With EAM (force field), we obtain for hexagonal Cu5Al3 (space group P-6m2) an average volume per atom of 14.5 A^3/atom.

Calculations on NaCl-type scandium monobismuthide with r2SCAN meta-GGA yield an average volume per atom of 27.2 A^3/atom.

Calculations on orthorhombic W2Co2CuAl3 (space group Pmmm) (-1.5% biaxial strain in the (100) plane) with GGA-PBE yield an average volume per atom of 13.3 A^3/atom.

With DFT-LDA, we obtain for BaSrRu2O6 (space group Imm2) (+2% biaxial strain in the (001) plane) an average volume per atom of 12.2 A^3/atom.

Calculations on tetragonal Sc2PBr3 (space group P4/mmm) with revPBE yield an average volume per atom of 26.4 A^3/atom.

Calculations on orthorhombic CuInSiO4 (space group I212121) with DFT-LDA (remark: doubtful: it relaxed to a cell whose proportions differ from the given one's by over 8%) yield an average volume per atom of 11.2 A^3/atom.

With SevenNet-l3i5 (machine-learned potential), we obtain for NiAs-type manganese monoselenide (+2% biaxial strain in the (0001) plane) an average volume per atom of 19.6 A^3/atom. In experiments on unstrained MnSe (P63mc), the volume is 24.70 Å³/atom (diffraction).

With MACE-MPA-0+D3(BJ) (machine-learned potential), we obtain for tetragonal barium metatitanate (space group P4mm) (+3% biaxial strain in the (110) plane) an average volume per atom of 13.6 A^3/atom. Measurements on unstrained BaTiO3 (P4mm) find a volume of 12.81 Å³/atom (298 K, diffraction).

Calculations on C40 vanadium disilicide (space group P6422) with MACE-MPA-0 (machine-learned potential) yield an average volume per atom of 12.6 A^3/atom. Experiment gives it a volume of 12.82 Å³/atom (diffraction).

With r2SCAN meta-GGA, we obtain for cubic ordered Sn0.5Ge0.5 (space group F-43m) (at 4 GPa) an average volume per atom of 27.0 A^3/atom.

With r2SCAN meta-GGA, we obtain for tetragonal Ag2InVO5 (space group P4mm) an average volume per atom of 13.3 A^3/atom.

With GGA-PBE, we obtain for Cs2AuGaCl6 (space group Pmn21) (at 4 GPa) an average volume per atom of 26.1 A^3/atom.